Calculated properties

AgInSeTe [I2₁2₁2₁] by r²SCAN → ρ 5.754 g/cm³, average nearest-neighbour interatomic distance 2.684 Å, unit cell dimension a 6.288 Å, b lattice parameter 6.395 Å, c-axis lattice parameter 12.32 Å, mean In-site bond distance (CN = 4) 2.715 Å
ordered HgSe₀.₅Te₀.₅ [I4̄2d] by PET-OMat-S (machine-learned potential) → softest optical mode frequency at q = 0 (negative if unstable) 20.79 cm-1
NiSnGe [F4̄3m] by r²SCAN → volume per atom 17.7 Å^3/atom
ordered Cs₁.₅Li₁.₅P [R3̄m] by PBEsol → heat of formation -0.44 eV/atom
Sr₂Y₃ScO₈ [Pmn2₁] by r²SCAN → ε(0) 19.2
NaMgLa₂ [Pmm2] by r²SCAN → heat of formation 0.10 eV/atom
SrCa₂Se₃ [P3̄m1] by PBEsol → Debye temperature from elastic constants 307.1 K
CuO [P4₂/mmc] by MACE-MPA-0 (machine-learned potential) (remark: without LO-TO splitting) → highest optical phonon frequency at Γ 459 cm-1; vs experimental value: CuO (monoclinic tenorite, C2/c): highest zone-centre phonon 633.5 cm⁻¹ (powder, in situ Raman)
YRh4P3 [P4/mmm], on the lattice of CaRh4P3 by HSE06 → N(E) within ~0.2 eV of EF 0.307 states/eV per atom
Zr₃C₂N [P3̄m1] by r²SCAN → N(E) within ~0.2 eV of EF 0.167 states/eV per atom, direction-averaged ωp 5.173 eV, in-plane Drude plasma frequency 5.636 eV, c-axis Drude plasma frequency 4.094 eV, ρ × λ (directional average) 16.27 10⁻¹⁶ Ω m², product of resistivity and electron mean free path in the ab plane 13.73 10⁻¹⁶ Ω m²
fcc Ag, under uniaxial strain of +2% in the [110] direction by PBEsol → volume per atom 16.7 Å^3/atom; vs experimental value: unstrained Ag (Fm-3m): volume 16.87 Å³/atom (diffraction)
Cu₂TlAlSeS₃ [P1] by HSE06 → volume per atom 21.2 Å^3/atom